formula  symmetry  system  functional  remark  result  measured
hexagonal MoSSe  P63mc  (0001) in-plane biaxial strain of +2.4%, no out-of-plane cell relaxation  MACE-MPA-0+D3(BJ) (machine-learned potential)  -  lowest optical phonon frequency at Γ (imaginary shown as negative) 15.69 cm^-1  -
orthorhombic CrGeTe2  Pnnm  (001)-plane biaxial strain: -0.8%  BLYP  -  net magnetization 1.00 μ_B/atom  -
orthorhombic Ba3B2As4  P212121  (010)-plane biaxial strain: -2%  HSE06@PBE  -  calculated smallest valence-to-conduction band gap at the same k-point 1.885 eV  -
orthorhombic MnFeCo2Ni4  Pmm2  +0.5% uniaxial deformation along [001]  DFT-PBEsol  -  net magnetization 1.30 μ_B/atom  -
cubic ZrO2  Fm-3m  P = 6 GPa  DFT (r2SCAN)  -  calculated smallest valence-to-conduction band gap at the same k-point 4.376 eV  ZrO2 (monoclinic, P21/c) at ambient pressure: smallest direct gap 5.3 eV (electron energy loss spectroscopy)
WMoSe4  P-6m2  -2.25% uniaxial strain along [0001]  PBE+D3(BJ)  -  mean ε_trans 0.159 %  -
orthorhombic LaPO4  Cmcm  -  DFT (LDA)  -  formation energy per atom -3.11 eV per atom  LaPO4 (P21/c): formation enthalpy -1994 kJ/mol (powder, 298 K, oxide melt solution calorimetry)
trigonal S  P3221  P = 1 GPa  hybrid DFT (HSE06)  -  calculated smallest valence-to-conduction band gap at the same k-point 3.012 eV  -
WReSe4  -  two-dimensional (2D) nanosheet, in-plane ε_xx = ε_yy = +2.4%  DFT (r2SCAN)  -  work function 5.00 eV  -
Ba2SbVO6  P4/mmm  -  DFT (LDA)  -  calculated energy gap 0.00 eV  -
rhombohedral Li2SbNbO6  R3  -  DFT-PBE  -  formation energy per atom -2.14 eV per atom  -
tetragonal SnSi4C5  I-4m2  (001) in-plane biaxial strain of +1.5%, no out-of-plane cell relaxation  GFN1-xTB (tight binding)  -  calculated energy gap 1.88 eV  -
hexagonal WPI  P-6m2  -  DFT (LDA)  -  density of states N(E) averaged over approximately E_F ± 0.2 eV 0.544 states/eV per atom; arithmetic mean of the Voigt and Reuss shear moduli 54.86 GPa; VRH Young's modulus 134.5 GPa; C11 164.3 GPa; C12 36.35 GPa; C13 38.15 GPa  -
MgTiS3  P1  -  MACE-MPA-0 (machine-learned potential)  -  lowest optical phonon frequency at Γ (imaginary shown as negative) 52.88 cm^-1  -
CsCl-type AuLi  Pm-3m  -  DFT-PBEsol  doubtful  mean Fermi speed 8.984 10⁵ m/s  -
ScInAlN3  Cm  -  PET-OMAD-S (machine-learned potential)  -  lowest optical phonon frequency at Γ (imaginary shown as negative) 67.28 cm^-1  -
monoclinic Rb2N2O3Se2S  Pm  (001)-plane biaxial strain: +0.8%  DFT-PBEsol  -  distance from N to its farthest first-shell neighbor 1.250 Å; relative change in the (001) interplanar spacing -0.307 %  -
rhombohedral ScTaPd2Pb2  R3m  -  GW (G0W0@PBEsol)  -  calculated energy gap 0.55 eV  -
orthorhombic W2Ta3  Fmmm  at the lattice parameters of W2Mo3  PET-OMAD-S (machine-learned potential)  without LO-TO splitting  highest-frequency Γ mode without LO–TO splitting 219 cm^-1  -
tetragonal TlAl2P3  I-4m2  -  HSE03  -  calculated smallest valence-to-conduction band gap at the same k-point 1.588 eV  -
tetragonal TaVRu2  P4/mmm  -  DFT (r2SCAN)  -  density of states N(E) averaged over approximately E_F ± 0.2 eV 0.863 states/eV per atom; mean Fermi speed 3.692 10⁵ m/s  -
rhombohedral ZnGeAs2  R3m  [1-100]–[0001] shear strain: +3.6%  DFT-PBE  -  calculated energy gap 0.00 eV  unstrained ZnGeAs2 (chalcopyrite, I-42d): band gap 1.15 eV (at Γ)
hexagonal TaCdSe2  P-6m2  -  DFT-PBE  without LO-TO splitting  highest-frequency Γ mode without LO–TO splitting 268 cm^-1  -
orthorhombic NbPt2  Immm  at the lattice parameters of VPt2  DFT-PBEsol  -  average nearest-neighbor distance 2.697 Å; mean Nb-site bond distance (CN = 12) 2.714 Å  -